At the PBE level, tetragonal ordered Ge0.5Si0.5C(110) surface (space group I-42d) (11.1-Å-thick slab passivated with hydrogen) shows an electron affinity of 2.74 eV.
According to PBE, monoclinic ordered PbSe0.8Te0.2(110) surface (space group C2/m) (8.2 Å slab) has an electron affinity of 3.66 eV.
At the AM05 level, the (001) face of orthorhombic copper tantalum sulfide (CuTaS3) (space group Pnma) (11.7 Å slab) shows an electron affinity of 5.09 eV.
Experiment gives the (110) surface of InP (F-43m) an electron affinity of 4.4 eV ((110) face, derived from the photoelectric threshold). According to PBE, zinc-blende InP(110) surface (12.6 Å slab) has an electron affinity of 4.19 eV.
According to PBEsol, orthorhombic Ga2NAs(100) surface (space group Pmn21) (5.4 Å slab) has an electron affinity of 4.32 eV.
At the PBE+D4 level, a nanosheet of magnesium iodide (MgI2) shows an electron affinity of 2.83 eV.
According to PBE, the (11-20) face of rhombohedral cadmium indium aluminum oxide (CdInAlO4) (space group R3m) (5.0 Å slab) has an electron affinity of 4.68 eV.
At the HSE06@PBE level, the (001) surface of LiAlO2 (space group P41212) (9.4 Å film) shows an electron affinity of 2.13 eV.
According to PBEsol, zinc-blende AlP(110) surface (3.9 Å slab) has an electron affinity of 3.85 eV.
According to PBE, tetragonal BiCuSeO(100) surface (space group P4/nmm) (4.0 Å slab) has an electron affinity of 3.48 eV.
When SiO2 (amorphous) is measured, the electron affinity is 0.9 eV (300 K, approximate). According to PBEsol, the (110) face of orthorhombic tridymite (SiO2) (space group C2221) (4.4 Å slab) has an electron affinity of 3.02 eV.
At the HSE06@PBE level, the (11-20) surface of ZnSiN2 (space group P3m1) (7.7 Å film) shows an electron affinity of 3.79 eV.